Computed values

AM05 predicts that LiCaGa [P-6m2] (on the lattice of LiCaSn) (remark: doubtful) has an average DOS within approximately ±0.2 eV of the Fermi level of 0.822 states/eV per atom.
PBEsol+D3(BJ) gives AuInO₂ [#166] an average DOS within approximately ±0.2 eV of the Fermi level of 0.168 states/eV per atom and an average electron speed at the Fermi level of 1.885 10⁵ m/s.
DFT-PBEsol gives L10-ordered MnGa an average DOS within approximately ±0.2 eV of the Fermi level of 0.488 states/eV per atom, an average electron speed at the Fermi level of 5.059 10⁵ m/s, a spin polarization near E_F of -29.98 % and a largest atomic spin magnetic moment of 2.487 μB.
LDA+U gives SnCuPF [#123] an average DOS within approximately ±0.2 eV of the Fermi level of 0.124 states/eV per atom.
DFT-PBE gives Ta₃NbC₂N₂ [#156] an average DOS within approximately ±0.2 eV of the Fermi level of 0.593 states/eV per atom.
LAK predicts that Ta₄WN₅ [#187] (ε_[0001] = +2%, uniaxial) has an average DOS within approximately ±0.2 eV of the Fermi level of 0.235 states/eV per atom.
DFT-PBEsol gives ZrWNbC₃ [#156] an average DOS within approximately ±0.2 eV of the Fermi level of 0.357 states/eV per atom.
DFT-PBE predicts that a nanosheet of ReSSe has an average DOS within approximately ±0.2 eV of the Fermi level of 0.714 states/eV per atom.
DFT (LDA) predicts that a nanosheet of MnS₂ (remark: not the ground state) has an average DOS within approximately ±0.2 eV of the Fermi level of 0.570 states/eV per atom, a spin polarization near E_F of -20.66 % and a largest atomic spin magnetic moment of 2.289 μB.
DFT (r2SCAN) gives hcp Co [#194] an average DOS within approximately ±0.2 eV of the Fermi level of 0.792 states/eV per atom, an average electron speed at the Fermi level of 3.962 10⁵ m/s, a spin polarization near E_F of -68.55 % and a largest atomic spin magnetic moment of 1.896 μB. Measurements on it find an ordered moment of 1.71 μB (powder, for Co).
DFT-PBE gives Ca₃In [#225] (under biaxial strain of -0.75% in the (111) plane) an average DOS within approximately ±0.2 eV of the Fermi level of 0.660 states/eV per atom, an average electron speed at the Fermi level of 4.401 10⁵ m/s, a strain energy per atom of 0.769 meV/atom and a half-trace of the in-plane stress tensor (compression negative) of -0.540 GPa.
WC predicts that WP [#216] (under an applied pressure of 10 GPa) has an average DOS within approximately ±0.2 eV of the Fermi level of 1.306 states/eV per atom.
DFT (r2SCAN) predicts that Ti₃C₂F [#115] has an average DOS within approximately ±0.2 eV of the Fermi level of 0.756 states/eV per atom.
DFT (LDA) predicts that a sheet of CuBr2 has an average DOS within approximately ±0.2 eV of the Fermi level of 1.415 states/eV per atom, a spin polarization near E_F of -29.31 % and a largest atomic spin magnetic moment of 0.257 μB.
rev-vdW-DF2 predicts that HfPdSe₄ [#10] (at the lattice parameters of HfPdTe₄) has an average DOS within approximately ±0.2 eV of the Fermi level of 0.257 states/eV per atom.
DFT-PBE gives TiTa₃NbC₅ [#160] (under biaxial strain of +0.75% in the (101̄0) plane) an average DOS within approximately ±0.2 eV of the Fermi level of 0.314 states/eV per atom, a strain energy per atom of 2.343 meV/atom and a half-trace of the in-plane stress tensor (compression negative) of 4.543 GPa.